Computed values

[r²SCAN+D3(BJ)] CaSb₂S₄ (space group R3̄m): formation enthalpy = -0.91 eV per atom
[DFT-PBEsol] HfPtGe2 (space group P4/nmm): incompressibility = 147 GPa
[TM] BaGa3Si (space group I4mm): DOS within ~0.4 eV of E_F = 0.255 states/eV per atom
[r²SCAN+rVV10] Ti2Ni (space group I4/mmm): DOS within ~0.2 eV of E_F = 0.692 states/eV per atom, average v_F = 3.768 10⁵ m/s
[PET-OMAD-S (machine-learned potential)] D1a WNi₄ (remark: without LO-TO splitting): top zone-centre optical mode = 258 cm-1
[OFR2] HfZr2N (space group C2): computed band-gap energy = 0.00 eV
[DFT-PBEsol] Fe5Ni (space group P4/mmm), +3% uniaxial strain along [001] (remark: not the ground state): DOS within ~0.2 eV of E_F = 0.887 states/eV per atom, spin polarization ratio near the Fermi energy = 3.50 %, largest atomic spin magnetic moment = 2.379 Bohr magnetons, strain energy = 7.776 meV per atom, tension-positive uniaxial stress = 7.747 GPa
[DFT-HSE06] W₃V₂C₅ (space group P6̄m2): formation enthalpy = -0.18 eV per atom
[WC] Ta4Mo (space group R-3m): DOS within ~0.2 eV of E_F = 1.095 states/eV per atom
[HISS] Ti₂Co (space group I4/mmm), at p = 8 GPa: computed band-gap energy = 0.00 eV; vs expt.: Ti2Co (Fd-3m) at ambient pressure: band gap 0 eV (a metal, no gap)
[DFT-r2SCAN] WGe₂ (space group I4/mmm): mean atomic volume = 15.1 A^3/atom
[rVV10] TeBr₃ (space group Cm), at p = 2 GPa (remark: without LO-TO splitting): top zone-centre optical mode = 213 cm-1
[MACE-MPA-0 (machine-learned potential)] HfZr₂Nb₆Mo₃ (space group Cmmm): mean atomic volume = 18.5 A^3/atom
[SCAN+rVV10] SnGeO₄ (space group I4̄m2): computed direct band gap = 2.604 eV
[DFT-r2SCAN] SnO2 (space group Ima2): mean atomic volume = 26.2 A^3/atom; vs expt.: SnO2 (P42/mnm): volume 11.91 Å³/atom (diffraction)
[vdW-DF-cx] TiTaGaAl (space group Pmmm): formation enthalpy = -0.33 eV per atom